Computed values

Within BLYP, VOs [Pm-3m, No. 221] is found to have a calculated bandgap of 0.00 eV. magnesium gallate [Cmcm, No. 63] (constrained to the MgAl2O4 lattice) was studied in r²SCANh, where its calculated bandgap equals 5.63 eV. InAl3AsSb3 [Cm, No. 8] (biaxial ε_∥ = +3%, (001) plane) was studied in M06, where its calculated bandgap equals 1.13 eV. LuRhH6 [R-3m, No. 166] (constrained to the LaRhH6 lattice) was studied in r2SCAN, where its calculated bandgap equals 1.73 eV. ZrS3 [P21/m] was studied in r2SCAN, where its calculated bandgap equals 1.44 eV. Experimentally, ZrS3 (P21/m) has an optical gap of 2.0 eV (rounded literature value). Ta2Ru [I4/mmm, No. 139] was studied in HSE06, where its calculated bandgap equals 0.00 eV. Within BEEF-vdW, Li3AsSe3S [Cm, No. 8] is found to have a calculated bandgap of 1.39 eV. Within GLLB-SC, zinc blende cadmium sulfide [F-43m, No. 216] (strained +3% in shear between [110] and [001]) is found to have a calculated bandgap of 2.21 eV. Measurements on unstrained CdS (sphalerite, F-43m) find a band gap of 2.42 eV (298 K). Within PBEsol+SOC, Sc3Pd2Zn [P4/mmm] is found to have a calculated bandgap of 0.00 eV. In6NP4As [R3, No. 146] (biaxial ε_∥ = +1%, (0001) plane) was studied in HSE06, where its calculated bandgap equals 0.45 eV. PtNiGe2Si2 [R-3m] (+1.2% uniaxial strain along [0001]) was studied in HISS, where its calculated bandgap equals 0.00 eV. NaPt2S3 [R-3m, No. 166] (constrained to the NaPt2Se3 lattice) was studied in PBEsol, where its calculated bandgap equals 1.00 eV. NiTa7 [P4/mmm, No. 123] was studied in HSE06, where its calculated bandgap equals 0.00 eV. Within r2SCAN, MoNiRu [P-6m2, No. 187] (constrained to the MoNiCu lattice) is found to have a calculated bandgap of 0.00 eV. Within DD-RSH-CAM, Sr2Ca2Bi2S [I4/mmm, No. 139] is found to have a calculated bandgap of 1.20 eV. ZrTiO4 [C2] (+3% biaxial strain in the (001) plane) was studied in DD-PBE0, where its calculated bandgap equals 4.80 eV. In experiments on unstrained ZrTiO4 (alloy, Pbcn), the band gap is 3.65 eV (diffuse reflectance at room temperature). Ag2ZnPbSe4 [I-4, No. 82] (constrained to the Ag2ZnGeSe4 lattice) was studied in rMS-RPBEl, where its calculated bandgap equals 0.00 eV. Within HSE06, InAs [P42/mnm] is found to have a calculated bandgap of 0.51 eV. Experiment gives InAs (F-43m) a band gap of 0.42 eV (at 2 K, by photoluminescence, on a single crystal). tricalcium tungstate [C2/m, No. 12] was studied in HSEsol, where its calculated bandgap equals 4.66 eV. In the lab, Ca3WO6 (P21/c) shows a band gap of 3.6 eV (powder, diffuse reflectance). B2NP [P-4m2] (at 2 GPa) was studied in MS2, where its calculated bandgap equals 0.81 eV. Within GW (G0W0@r²SCAN), BaBiO2I [I4mm, No. 107] is found to have a calculated bandgap of 2.93 eV. Within SOGGA11, Mo2Pb3Sb [Fmm2, No. 42] (constrained to the Mo2Sn3Sb lattice) is found to have a calculated bandgap of 0.00 eV. KHCl2 [I4/mcm] was studied in HSE06, where its calculated bandgap equals 6.94 eV. MoNiCu2 [P4mm, No. 99] was studied in HISS, where its calculated bandgap equals 0.00 eV. Zr2SiAsTe2 [P-4m2] (+0.75% biaxial strain in the (001) plane) was studied in BEEF-vdW, where its calculated bandgap equals 0.00 eV. MgYGaGe2 [P3m1, No. 156] was studied in LDA, where its calculated bandgap equals 0.00 eV. AgCu2SiS4 [I-42m, No. 121] was studied in r2SCAN, where its calculated bandgap equals 0.00 eV. Within TM, TiW2NbC2 [Pm, No. 6] (constrained to the TiTa2NbC2 lattice) is found to have a calculated bandgap of 0.00 eV. Cs4Ba3SrAs2Sb2 [Fmm2] was studied in HSE06, where its calculated bandgap equals 1.47 eV. Within HSE03+SOC, FrYO2 [P63/mmc, No. 194] is found to have a calculated bandgap of 3.68 eV. weberite-type La3TaO7 (uniaxially strained by -3% along [010], zero transverse strain) was studied in r²SCAN0+SOC, where its calculated bandgap equals 5.90 eV. When unstrained La3TaO7 (orthorhombic weberite, Cmcm) is measured, the band gap is 4.6 eV. BaMg3 [Pmmm, No. 47] was studied in HSE06, where its calculated bandgap equals 0.00 eV.